PET-MAD-S 1.6+D3(BJ) (machine-learned potential) predicts that ordered SnS1.5Se0.5 (space group P3m1, trigonal) (ε_biax = -0.5% in the (0001) plane) has a ΔE vs. the undeformed cell of 0.580 meV/atom and a mean in-plane normal stress in the tension-positive convention of -0.789 GPa. AM05 predicts that MoZrS4 (space group Cmmm, orthorhombic) has a DOS near E_F (about ±0.2 eV) of 0.768 states/eV per atom. r2SCAN+D3(BJ) gives wurtzite InP a V/N of 25 A^3/atom. As measured, InP (F-43m) has a volume of 25.27 Å³/atom (diffraction). PET-MAD-S 1.6 (machine-learned potential) gives ZrSiC2 (space group P3m1, trigonal) a C44 of 52.56 GPa, a Voigt-Reuss-Hill Poisson ratio ν_VRH of 0.286, an aggregate compressional wave velocity V_P of 7.855 km/s, a transverse acoustic velocity v_T in polycrystalline form of 4.301 km/s and an elastic-constant Debye temperature T_D of 601.5 K. PBE gives Ni2Pd (space group P-3m1, trigonal) (remark: doubtful) a DOS near E_F (about ±0.2 eV) of 1.264 states/eV per atom, a largest single-site spin moment (m_max) of 0.001 μ_B and a spin polarization near E_F of -78.40 %. PBEsol gives ordered Ge0.5Si0.5O2 (space group P321, trigonal) (ε_biax = -2% in the (0001) plane) a conduction-band effective mass of 0.56 m0. PBE gives In3AlSbP3 (space group Pmm2) an a of 4.268 Å, a unit-cell parameter b of 8.458 Å, a cell parameter along the c axis of 6.022 Å, a calculated density of 4.477 g/cm³ and an average nearest-neighbor distance of 2.519 Å. PBE gives ordered Sn0.5Ge0.5 (space group P63mc, hexagonal) (ε_biax = +2.4% in the (11-20) plane) a V/N of 31 A^3/atom. LDA predicts that ordered Hg0.75Zn0.25Te (space group P-4m2, tetragonal) has an enthalpy of formation of -0.2 eV atom⁻¹. SCAN predicts that YHfCoNi (space group Pmc21) (+1.6% uniaxial strain along [100]) has a calculated E_gap of 0.0 eV. HSE06@PBE gives InAlSb2 (space group R3m) a calculated E_g (direct) of 1.064 eV. LDA gives MgZnO2 (space group P4/mmm) a V/N of 9 A^3/atom.